Task: estimate the DFT-LDA result for hexagonal Ag1 Ca1 P1 in P-62m, #189 (remark: doubtful: it includes the strain energy of another functional's geometry).
Answer: formation energy -0.83 eV atom⁻¹

Q: What does GGA-PBE give for tetragonal C2 Co3 Fe3 Zn2 in P4mm, #99 (remark: doubtful: it includes the strain energy of another functional's geometry)?
A: The formation energy is 0.00 eV atom⁻¹.

Task: estimate the PET-OMat-S (machine-learned potential) result for CsRbFe4As4 in Cmmm.
Answer: formation energy -0.27 eV atom⁻¹

Q: What does r²SCAN+D3(BJ) give for monoclinic H4 Mg1 O4 Zn1 in C2/m, #12?
A: The formation energy is -1.59 eV atom⁻¹.

Task: estimate the optB88-vdW result for rhombohedral As1 C3 Hf2 Zr2 in R-3m, #166.
Answer: formation energy -1.07 eV atom⁻¹

Task: estimate the PET-OMat-S (machine-learned potential) result for trigonal Ga3 In1 N4 in P3m1, #156.
Answer: formation energy -0.32 eV atom⁻¹

Q: What does GGA-PBE give for tetragonal Al1 La2 O6 Sc1 in I4/m, #87 (remark: doubtful: it includes the strain energy of another functional's geometry)?
A: The formation energy is -3.42 eV atom⁻¹.

Q: What does GGA-PBEsol give for rhombohedral Ga1 O3 Sc1 in R-3, #148 (R-3 site ordering, fraction of unlike pairs = 38%)?
A: The formation energy is -2.76 eV atom⁻¹.

Q: What does GGA-PBE give for orthorhombic Ga1 In2 N3 in Imm2, #44 (remark: doubtful: it includes the strain energy of another functional's geometry)?
A: The formation energy is -0.05 eV atom⁻¹.

Q: What does r²SCAN+SOC give for orthorhombic Si8 Ta1 Ti2 Zr1 in Amm2, #38 (remark: doubtful: it includes the strain energy of another functional's geometry)?
A: The formation energy is -0.50 eV atom⁻¹.

Q: What does SevenNet-0 (machine-learned potential) give for rhombohedral In1 Lu1 O3 in R-3, #148?
A: The formation energy is -2.64 eV atom⁻¹.

Task: estimate the GGA-PBEsol result for TeSe in Imma.
Answer: formation energy 0.07 eV atom⁻¹

Q: What does WC give for tetragonal Al3 Cu3 Ni2 in P4mm, #99 (remark: doubtful: it includes the strain energy of another functional's geometry)?
A: The formation energy is -0.22 eV atom⁻¹.

Task: estimate the GGA-PBE result for monoclinic Ag4 I5 Na1 in C2/m, #12.
Answer: formation energy -0.49 eV atom⁻¹

Task: estimate the PBE+D3(BJ) result for TaMo2ReS8 in P3m1.
Answer: formation energy -0.90 eV atom⁻¹

Q: What does r²SCAN+rVV10 give for W4Se5Te3 in Cm (remark: doubtful: it includes the strain energy of another functional's geometry)?
A: The formation energy is -0.38 eV atom⁻¹.

Q: What does r²SCAN give for Ge2Si3 in Imm2?
A: The formation energy is 0.01 eV atom⁻¹.

Q: What does GGA-PBE give for cubic O6 Sb1 Sr1 Ta1 in F-43m, #216?
A: The formation energy is -2.30 eV atom⁻¹.

Task: estimate the revPBE result for hexagonal As1 K1 Sn1 in P6_3/mmc, #194 (remark: doubtful: it includes the strain energy of another functional's geometry).
Answer: formation energy -0.17 eV atom⁻¹

Q: What does rSCAN give for Sn2GeSiO8 in C2 (remark: doubtful: it includes the strain energy of another functional's geometry)?
A: The formation energy is -1.94 eV atom⁻¹.

Q: What does PET-OMat-S+D3(BJ) (machine-learned potential) give for rhombohedral Al3 N5 Y2 in R-3m, #166?
A: The formation energy is -1.39 eV atom⁻¹.

Task: estimate the DFT-LDA result for orthorhombic Cd1 Se6 Sn5 in Cmm2, #35.
Answer: formation energy -0.30 eV atom⁻¹

Q: What does GGA-PBE give for rhombohedral As3 Ga7 N3 Sb1 in R3m, #160?
A: The formation energy is 0.01 eV atom⁻¹.

Q: What does DFT-LDA give for trigonal S2 Se1 Te1 Zn4 in P3m1, #156 (P3m1 site ordering, fraction of unlike pairs = 10%) (remark: doubtful: it includes the strain energy of another functional's geometry)?
A: The formation energy is -0.62 eV atom⁻¹.

Task: estimate the SevenNet-0 (machine-learned potential) result for trigonal C4 Si3 Ta1 in P3m1, #156.
Answer: formation energy -0.21 eV atom⁻¹

Q: What does GGA-PBE give for rhombohedral Cl2 Gd1 P2 Ta1 in R-3m, #166?
A: The formation energy is -0.62 eV atom⁻¹.

Task: estimate the DFT-LDA result for rhombohedral Ag1 Ga1 Se1 Te1 in R3m, #160 (remark: doubtful: it includes the strain energy of another functional's geometry).
Answer: formation energy 0.00 eV atom⁻¹

Q: What does PW91 give for orthorhombic perovskite LaScO3 (remark: doubtful: it includes the strain energy of another functional's geometry)?
A: The formation energy is -3.57 eV atom⁻¹.

When Cu1 Ti1 (P4/nmm) is measured, the formation enthalpy is -22.2 kJ/mol (powder, calorimetry).
Task: estimate the GGA-PBE result for rhombohedral Cu1 Ti1 in R-3m, #166 (remark: doubtful: it includes the strain energy of another functional's geometry).
Answer: formation energy 0.13 eV atom⁻¹

Task: estimate the GGA-PBE result for orthorhombic Ba2 Co3 P4 in Ibam, #72.
Answer: formation energy -0.79 eV atom⁻¹

Q: What does GGA-PBEsol give for orthorhombic Ge2 O6 Sc1 Ta1 in Pmm2, #25?
A: The formation energy is -2.26 eV atom⁻¹.

Task: estimate the GGA-PBE result for trigonal Al2 C3 Hf8 N3 in P-3m1, #164.
Answer: formation energy -1.14 eV atom⁻¹